Simulation summary

Calculations on POF [P2_1, #4] (+3.6% uniaxial strain along [001], other dimensions held) with r2SCAN+D3(BJ) (remark: doubtful) yield a hole mass (harmonic mean over directions) of 1.134 m_e.
With MACE-MPA-0 (machine-learned potential), we obtain for Fe2P2O7 [C2/m, #12] (-0.5% uniaxial strain along [010]) (remark: doubtful: it relaxed to a cell whose proportions differ from the given one's by over 8%) an energy relative to the unstrained cell of 0.096 meV/atom and a uniaxial stress, positive in tension of -0.509 GPa.
Calculations on W3MoSe4Te4 [Cm, #8] with r2SCAN+D3(BJ) yield a hole mass (harmonic mean over directions) of 1.155 m_e.
With EAM (force field), we obtain for WPd4Ag intermetallic [Pmmm, #47] a lowest optical phonon at the zone centre (negative if imaginary) of 23.77 cm⁻¹.
With rVV10, we obtain for C6H8N2 [P2_1/c, #14] (at 3 GPa) a volume of 7 Å³/atom. In experiments on C6H8N2 (P21/c) at ambient pressure, the volume is 9.28 Å³/atom (183 K, diffraction).
Calculations on the magnesium cerium platinum phosphide MgCePt2P2 [P-3m1, #164] with PBEsol yield a volume of 18 Å³/atom.
With PBEsol, we obtain for the hafnium tantalum chromium nitride Hf3Ta2CrN6 [P3m1, #156] an energy of formation of -1.4 eV/atom.
With MACE-MPA-0 (machine-learned potential), we obtain for InAl2BP4 [Imm2, #44] an energy of formation of 0.0 eV/atom.
With r2SCAN, we obtain for the samarium nickel ruthenium germanide SmNiRuGe2 [I-4m2, #119] (at 1.5 GPa) a calculated band gap of 0.0 eV.
Calculations on Ba3SrFe2Se9 [P3m1] (at 6 GPa) with r2SCAN (remark: not the ground state) yield a density of states within about 0.4 eV of the Fermi level of 0.558 states/eV per atom, a spin polarisation near the Fermi level of 4.13 % and a largest spin moment on one atom of 3.265 μB.
With LDA, we obtain for Mn2FeNi3 intermetallic [P4/mmm, #123] (remark: doubtful) a volume of 10 Å³/atom.
With MEAM (force field), we obtain for MnFeNi6 [P4/mmm] (remark: without LO-TO splitting) a top optical phonon of 313 cm-1.
Calculations on the silver titanium nitride Ag2TiN2 [P-3m1, #164] with r2SCAN+SOC yield a volume of 12 Å³/atom.
With r2SCAN, we obtain for the cadmium gold fluoride CdAuF5 [P-1, #2] (-2.25% biaxial strain in the (001) plane) a volume of 16 Å³/atom.
Calculations on Ta4Ni [I4/m] with PBEsol yield a lowest optical phonon at the zone centre (negative if imaginary) of 104.5 cm⁻¹.
Calculations on SnGe4C [Cm, #8] (-0.5% uniaxial strain along [001]) with HSE06 yield a density of states within about 0.2 eV of the Fermi level of 0.061 states/eV per atom.